DFT results

Experimentally, C3H9Br2IS (C2/c) at ambient pressure has a volume of 15.46 Å³/atom (293 K, diffraction).
Q: What does DFT (PBEsol) give for C3H9Br2IS [C2/c, #15] (at 4 GPa)?
A: The V/N is 11.6 Å3/atom.

Task: estimate the HSEsol+SOC result for ZnAu3La4 [Pmm2, #25].
Answer: V/N 26.9 Å3/atom

In the lab, CoLaO3 (Pm-3m) shows a volume of 11.15 Å³/atom (diffraction).
Task: estimate the DFT (PBEsol) result for CoLaO3 [Imma, #74] (remark: doubtful).
Answer: V/N 10.9 Å3/atom

Q: What does SCAN give for CoCaNaH6 [F-43m, #216]?
A: The V/N is 9.3 Å3/atom.

Task: estimate the PET-OMat-S (machine-learned potential) result for AlPt12Fe3 [P4/mmm, #123] (remark: not the ground state).
Answer: V/N 14.9 Å3/atom

Q: What does BLYP give for Ga2ZnPtBa [I-4m2, #119]?
A: The V/N is 24.1 Å3/atom.

In experiments on VLi3O4 (Pmn21), the volume is 10.65 Å³/atom (diffraction).
Q: What does DFT (PBEsol) give for VLi3O4 [I-43m, #217]?
A: The V/N is 8.3 Å3/atom.

Q: What does r²SCAN+D3(BJ) give for CSe2 [Pnma, #62]?
A: The V/N is 29.2 Å3/atom.

Q: What does BEEF-vdW give for Ca3Mg6Sb2PAs3 [P31m]?
A: The V/N is 25.4 Å3/atom.

Task: estimate the HSE06 hybrid DFT result for Cr2PbSrO8 [I-4m2, #119].
Answer: V/N 15.7 Å3/atom

Q: What does DFT (PBEsol) give for Ga2Ag2Y [I4/mmm, #139] (at 7.5 GPa)?
A: The V/N is 17.8 Å3/atom.

Task: estimate the DFT (PBEsol) result for Pd3Rh2 [R-3m, #166].
Answer: V/N 14.1 Å3/atom

Q: What does HSE06 hybrid DFT give for Al3Cu3Ag [R3m, #160]?
A: The V/N is 14.4 Å3/atom.

Task: estimate the r2SCAN meta-GGA result for InSc2O [R-3m, #166] (at 3 GPa).
Answer: V/N 16.4 Å3/atom

Q: What does CHGNet 0.3.0 (machine-learned potential) give for V2TaHfO6 [R3, #146]?
A: The V/N is 12.0 Å3/atom.

Q: What does DFT (PBEsol) give for ordered Mo0.5W0.5O3 [P4mm, #99] (-2% biaxial strain in the (001) plane)?
A: The V/N is 13.7 Å3/atom.